Simulation summary

Compound, Space group, Case, experimental value, Method, Remark, Result
PdSnTe4, "C2/m, #12", keeping the PdSnSe4 lattice, -, rVV10, -, lowest optical phonon at the zone centre (negative if imaginary) 26.09 cm⁻¹
SnPb4SeTe4, "C2/m, #12", -, -, MACE-MPA-0 (machine-learned potential), -, volume 33.8 Å³/atom
ordered Al0.25Ga0.75N, "Pmm2, #25", -, "Al0.25Ga0.75N (alloy, P63mc): band gap = 3.95 eV (film, 106 nm, 300 K, spectroscopic ellipsometry)", DD-r²SCANH, -, theoretical band gap 4.17 eV
CaYSn2, "Amm2, #38", -, -, GGA-PBEsol, -, energy of formation -0.74 eV/atom
silicon ditelluride (SiTe2), "Ibam, #72", P = 6 GPa, -, HSE06+D3(BJ), -, volume 24.8 Å³/atom
MgZn3Si4O12, "C2, #5", -, -, HSE, doubtful: it includes the strain energy of another functional's geometry, energy of mixing from ZnSiO3 and MgSiO3 in the Ibam structure -1.845 meV/atom
TiNiP, "P63/mmc, #194", -, -, LDA (VWN), -, density of states within about 0.2 eV of the Fermi level 0.715 states/eV per atom
Zr2Pt2GeSn, "R3m, #160", keeping the Ti2Pt2GeSn lattice, -, r²SCAN, without LO-TO splitting, top optical phonon 269 cm-1
Zn2Cu, "P4/nmm, #129", -, -, HSE, without LO-TO splitting, top optical phonon 203 cm-1
CdZn2S2Te, "P3m1, #156", -, -, GGA-PBEsol, -, lowest optical phonon at the zone centre (negative if imaginary) 42.42 cm⁻¹; mean lattice thermal conductivity at 300 K 8.364 W/(m K); lattice thermal conductivity across the c axis at 300 K 8.588 W/(m K); lattice thermal conductivity along the c axis at 300 K 7.917 W/(m K); mean lattice thermal conductivity at 300 K with a single isotope of each element 8.658 W/(m K)
VCo, "Pm-3m, #221", -, -, rev-vdW-DF2+SOC, -, net moment 0.93 μB/atom
calcium perrhenate (CaRe2O8), "P-3m1, #164", -, -, rVV10, -, lowest optical phonon at the zone centre (negative if imaginary) 68.34 cm⁻¹
barium hexafluorogermanate (BaGeF6), "R-3m, #166", keeping the BaSiF6 lattice, -, HSE, -, theoretical band gap 8.74 eV
AgIn2SbTe2, I-4m2, -, -, HSE, -, mean electron mass 0.05 m_e
CdAgCu, I4mm, -, -, GGA-PBEsol, -, density of states within about 0.2 eV of the Fermi level 0.270 states/eV per atom; mean Fermi velocity 12.44 10⁵ m/s; shear modulus (Hill average) 27.21 GPa; Young's modulus (Hill average) 75.54 GPa; elastic constant C11 119.5 GPa; elastic constant C12 108.8 GPa
As4Te3, "R-3m, #166", P = 1.5 GPa, -, LDA, -, volume 24.1 Å³/atom